Calculations on Ti$_5$Ru (P4/mmm) with LDA+SOC (remark: doubtful: it includes the strain energy of another functional's geometry) yield a ΔH$_f$ of -0.20 eV/atom.

Calculations on TeSeO$_4$ (C222$_1$) with PBEsol yield a mean atomic volume of 14.2 Å³ per atom. As measured, TeSeO4 (P1) has a volume of 15.14 Å³/atom (diffraction).

With HSE06, we obtain for HfAuLi$_2$ (F$\bar{4}$3m) a minimum optical phonon frequency ω$_{min}$ at the Γ point (imaginary modes negative) of 115.5 cm^-1.

Calculations on Mg$_2$ScWS$_5$O (P1) with PET-OMAD-S (machine-learned potential) yield a modulus of rigidity (Hill average) of 39.32 GPa, a Young's modulus (Voigt–Reuss–Hill average) of 102.4 GPa, a highest Γ-point phonon frequency of the simulation cell of 536.7 cm^-1, a mixing enthalpy with respect to R3 Mg$_2$ScWO$_6$ and R3 Mg$_2$ScWS$_6$ of 36.35 meV atom⁻¹, a Poisson's ratio (Hill) of 0.302 and a polycrystalline longitudinal elastic wave velocity v$_l$ of 5.745 km s⁻¹.